Computed values

crystal, symmetry, theory, volume [Å³ per atom], expt.
Y4BS3, "Cmmm, orthorhombic", r2SCAN, 21.0, -
Al2GeS, "I-42d, tetragonal", HSE06, 21.9, -
KNa2ErI6, "C2, monoclinic", r2SCAN+rVV10, 39.3, -
Th2N2S, "P-3m1, trigonal", r2SCANh, 19.4, -
LiNiSnO4, "Imma, orthorhombic", r2SCAN+U, 11.0, -
KInBr4, "Pnna, orthorhombic", HSE06, 38.7, volume 35.49 Å³/atom (diffraction)
natroxalate (Na2C2O4), -, r2SCAN+rVV10, 11.3, "volume 11.71 Å³/atom (140 K, diffraction)"
C14 Laves phase Mg2Cu3Si, -, r2SCAN, 13.9, -
Ca2Cu(PO4)2, "C2/m, monoclinic", r2SCAN+U, 12.8, -
In4GeSb2Te, I-42m, r2SCAN, 34.0, -
Ta5Re3, P4/mmm, r2SCAN, 16.6, -
Ba4PtO6, "R-3c, rhombohedral", r2SCAN, 17.5, volume 17.26 Å³/atom (diffraction)
Ga3AlP4, I-42m, r2SCAN+rVV10, 20.2, -
Al2GeSe, "I-42d, tetragonal", r2SCAN+rVV10, 23.5, -
Tl4V2O7, "P-3m1, trigonal", HSE06, 18.9, "volume 18.17 Å³/atom (293 K, diffraction)"
Pr2CF2, "P-3m1, trigonal", rev-vdW-DF2, 17.3, -